InGa4As5 (space group #82), (100)-oriented surface, 9.1-Å-thick slab by r²SCAN → conduction band minimum below the vacuum level 4.1 eV
SnSi2Ge3 (space group I-4m2), (100) surface, 4.0 Å film, hydrogen-capped by GGA-PBEsol → conduction band minimum below the vacuum level 3.3 eV
SnSiGe2 (space group #160), (11-20)-oriented surface, 4.1 Å layer with hydrogen surface passivation by GGA-PBEsol → conduction band minimum below the vacuum level 3.1 eV
rhombohedral LiNbO3 (space group #161), (11-20)-oriented surface, 10.3-Å-thick slab by HSE06@PBE → conduction band minimum below the vacuum level 3.0 eV [measured: LiNbO3 (R3c): electron affinity = 1.5 eV]
rock-salt SnSe (space group #225), (001)-oriented surface, 12.0-Å-thick slab by r²SCAN → conduction band minimum below the vacuum level 3.6 eV [measured: SnSe (orthorhombic (GeS-type, Pnma)): electron affinity = 4.03 eV ((100) face, photoemission plus optical absorption)]
CaCdBr4 (space group #10), 2D form, 3-layer by PBE+D3 → conduction band minimum below the vacuum level 4.2 eV
zinc-blende BP (space group F-43m), (110) surface, 6.4 Å film by GGA-PBE → conduction band minimum below the vacuum level 5.1 eV
BN (space group #216), (110)-oriented surface, 6.4-Å-thick slab by GGA-PBEsol → conduction band minimum below the vacuum level 4.5 eV [measured: BN (cubic, F-43m): electron affinity = -0.3 eV]
Al2TeSe, 2D form by GGA-PBEsol (remark: doubtful) → conduction band minimum below the vacuum level 3.7 eV
ScSbSe2Te (space group #160), 2D form, 1L by PBE+D3(BJ) (remark: doubtful) → conduction band minimum below the vacuum level 4.0 eV
Sr2CN2Cl2 (space group #12), (100)-oriented surface, 14.3-Å-thick slab by GGA-PBEsol → conduction band minimum below the vacuum level 1.2 eV
CdSn2O3 (space group #12), (100)-oriented surface, 13.7-Å-thick slab by r²SCAN → conduction band minimum below the vacuum level 2.8 eV